DFT results

optB88-vdW run on IrAsI (space group P3m1, no. 156), 2D sheet, 2 ML finished: energy of cleavage = 0.58 J m⁻²
GGA-PBE run on Al, thin (0001)-oriented layer, roughly 12 Å in thickness, outermost Al sites occupied by Ni finished: density of states N(E) averaged over approximately EF ± 0.2 eV = 0.610 states/eV per atom
GGA-PBEsol run on TaWMo2Si8 (space group Cmm2, no. 35) finished: bulk elastic modulus = 215 GPa
SevenNet-0 (machine-learned potential) run on Li2IrReO6 (space group R-3, no. 148), neutral rhenium-site vacancy, pure-element reservoirs, 40-atom supercell finished: ΔEf = 6.15 eV
DFT-LDA run on TaS2 (space group R-3m, no. 166), 2D sheet, 1 ML finished: density of states N(E) averaged over approximately EF ± 0.2 eV = 0.506 states/eV per atom
rev-vdW-DF2 run on Tl2ClI (space group Amm2, no. 38), 2D sheet, 2 ML finished: mean nearest-neighbour distance = 3.130 angstrom, geometric thickness (center to center of the outermost atoms) = 9.581 angstrom, average interlayer spacing = 6.206 angstrom
GGA-PBEsol run on Bi2O2Se (space group I4/mmm, no. 139), (101) face, 11.1 Å thick film finished: EA = 3.28 eV
PBE+D3(BJ) run on SnCuO2 (space group P4mm, no. 99), 2D sheet, 2 ML finished: mean nearest-neighbour distance = 2.025 angstrom, geometric thickness (center to center of the outermost atoms) = 5.924 angstrom
r²SCAN run on AlTaCSi (space group R3m, no. 160), neutral tantalum-site vacancy, calculated in a cell of 28 atoms finished: density of states N(E) averaged over approximately EF ± 0.4 eV = 0.270 states/eV per atom
GGA-PBEsol run on TaP4 (space group C2/c, no. 15), neutral phosphorus-site vacancy (next to 2 P and 2 Ta), calculated in a cell of 30 atoms finished: density of states N(E) averaged over approximately EF ± 0.4 eV = 0.395 states/eV per atom
PBE+D3(BJ) run on WReSe4 (space group Cm, no. 8), 2D sheet, 2 ML finished: energy of cleavage = 0.61 J m⁻²
r2SCAN+D3(BJ) run on Li4MgHg2Ge (space group R3m, no. 160), neutral lithium antisite on the mercury site (14-fold site), pure-element reservoirs, 32-atom supercell finished: ΔEf = 0.29 eV
r2SCAN+SOC run on W2MoGe2Si4 (space group Fmm2) (remark: doubtful: it includes the strain energy of another functional's geometry) finished: formation enthalpy = -0.19 eV per atom
rigid-ion Morse (force field) run on Ni4TiSiO8 (space group F-43m, no. 216) finished: cell volume per atom = 10.1 Å3/atom
GGA-PBE run on hcp Ag (space group P63/mmc), (11-20) surface, 4.4 Å film finished: mean nearest-neighbour distance = 2.838 angstrom, geometric slab thickness excluding atomic radii = 2.807 angstrom, minimum atomic pair distance r_min = 2.807 angstrom
PBE+D3(BJ)+SOC run on Al4In4Te2Se3S3 (space group P3m1, no. 156) finished: mixing energy relative to In8Te2Se3S3 and Al8Te2Se3S3 in the P3m1 structure = 21.80 meV per atom
GGA-PBE run on CoCu (space group P-6m2, no. 187), (11-20) face, 6.2 Å thick film finished: WF = 4.45 eV
SevenNet-l3i5 (machine-learned potential) run on rock-salt ZrN (space group Fm-3m), (001) surface, 13.7 Å film finished: surface energy σ = 1.19 J m⁻²
LAK run on 2H-CdI2 (space group P-3m1, no. 164), 2D sheet, 1 ML finished: ionization potential (IP) = 6.59 eV
GGA-PBEsol run on ZrTiO4 (space group I4_1/a, no. 88) finished: max. Γ phonon freq. (computed cell) = 761.1 cm⁻¹
DFT-LDA run on WTiSi2 (space group P-6m2, no. 187), (010) face, 7.4 Å thick film finished: WF = 3.87 eV
revPBE run on Co (space group Fm-3m, no. 225) finished: magnetization M = 1.66 μB per atom; vs experimental value: saturation moment per atom = 1.7 μB (close-packed cubic)
GGA-PBEsol run on NiAl5 (space group C2/m) finished: density of states N(E) averaged over approximately EF ± 0.2 eV = 0.380 states/eV per atom
GGA-PBE run on BaTiNi2Sb2 (space group R3m, no. 160), (11-20) face, 4.3 Å thick film finished: ionization potential (IP) = 3.42 eV
SevenNet-l3i5+D3(BJ) (machine-learned potential) run on alpha-cristobalite GeO2 finished: cell volume per atom = 14.6 Å3/atom; vs experimental value: GeO2 (P42/mnm): volume = 9.26 Å³/atom (diffraction)
r2SCAN+D3(BJ) run on Bi2Sb2SeTe5 (space group Pm, no. 6) finished: cell volume per atom = 32.9 Å3/atom
GGA-PBE run on B1 ZnO, fluorine at the oxygen position, 1/16 substitution finished: theoretical largest energy gap near the Fermi level = 0.416 eV, theoretical energy gap between occupied and unoccupied states = 0.000 eV; vs experimental value: undoped ZnO (wurtzite, P63mc): band gap = 3.37 eV
GGA-PBEsol run on TaVH (space group Cm), (010) surface, 6.4 Å film finished: geometric slab thickness excluding atomic radii = 5.430 angstrom, minimum atomic pair distance r_min = 1.749 angstrom
r²SCAN run on Mo2S3Se (space group Pm), sheet, 1 layer (remark: doubtful) finished: ionization potential (IP) = 5.77 eV
GGA-PBE run on In5P2As3 (space group R3m, no. 160) finished: lowest optical phonon frequency at Γ (imaginary shown as negative) = 32.08 cm⁻¹
GGA-PBE run on Mg2La12InPb (space group P1) finished: formation enthalpy = -0.16 eV per atom
DFT-LDA run on Ti2NbN3 (space group P-3m1, no. 164), (10-10) face, 5.2 Å thick film finished: WF = 4.05 eV